First-principles data

| Compound | Space group | System | lab value | Theory | Remark | Result |
|---|---|---|---|---|---|---|
| InSb | P63/mmc | - | InSb (zincblende, F-43m): band gap = 0.17 eV (300 K) | revTPSS | - | calculated band gap 0.0 eV |
| CaMg2Bi2 | No. 164 | - | bulk modulus = 37 GPa (synchrotron XRD in a diamond anvil cell) | RPBE | - | bulk modulus 33 GPa |
| WTi3O8 | Cm | - | - | DFT (PBEsol) | - | volume 11 Å³ per atom |
| ordered Sn0.75Ge0.25Se | No. 6 | ε_biax = -1% in the (001) plane | - | HSE06@PBE | - | calculated smallest direct gap 1.343 eV |
| SnReSe4 | No. 187 | - | - | rev-vdW-DF2 | - | density of states within about 0.2 eV of the Fermi level 0.569 states/eV per atom |
| rock salt SrO | - | uniaxial [001] strain of +1% | - | CHGNet 0.3.0 (machine-learned potential) | - | energy relative to the unstrained cell 0.463 meV/atom; uniaxial stress, positive in tension 0.895 GPa |
| NbPtSe4 | P2/m | at 6 GPa | - | GFN1-xTB (tight binding) | doubtful: it relaxed to a cell whose proportions differ from the given one's by over 8% | volume 17 Å³ per atom |
| HoMnRh | No. 62 | - | - | DFT (PBE) | - | volume 19 Å³ per atom |